Simulation summary

- BaMnWSnO6 (space group F-43m, No. 216): PBE+U maximum local spin moment 4.493 μ_B
- hcp Li (space group P6_3/mmc, No. 194), (11-20) plane strained biaxially by +3.6%: SevenNet-l3i5 (machine-learned potential) atomic volume 20.8 Å³/atom; vs measured: unstrained Li (P63/mmc): volume = 21.34 Å³/atom (78 K, diffraction)
- CaPd2P2 (space group I4/mmm, No. 139), (001) plane strained biaxially by +3%: PBEsol atomic volume 16.8 Å³/atom
- Sc3Ga2N5 (space group Immm, No. 71): MACE-MPA-0 (machine-learned potential) formation energy from the elements -1.18 eV/atom
- InAl3As4 (space group P-43m, No. 215), +0.75% axial strain in the [001] direction: PBE CBM effective mass 0.08 m_e
- Al3O4 (space group Imma, No. 74), 3 GPa: r2SCAN atomic volume 9.4 Å³/atom
- TiVO3 (space group R-3, No. 148): PBEsol net spin moment 0.00 μ_B/atom
- stishovite (SiO2) (space group P4_2/mnm, No. 136): PBEsol formation energy from the elements -2.81 eV/atom; vs measured: formation enthalpy = -874.4 kJ/mol (stishovite, 298 K)
- TiMo (space group Pm-3m, No. 221): r2SCAN atomic volume 15.7 Å³/atom
- Si5GeN8 (space group Pm, No. 6), (001) plane strained biaxially by -0.75%: GFN1-xTB (tight binding) CBM effective mass 0.85 m_e
- HfZr2N3 (space group P-3m1, No. 164): PBEsol density of states within about 0.4 eV of the Fermi energy 0.320 states/eV per atom
- FeAl (space group Pm-3m), +2.4% biaxial strain in the (001) plane, other dimensions held: PBE net spin moment 0.36 μ_B/atom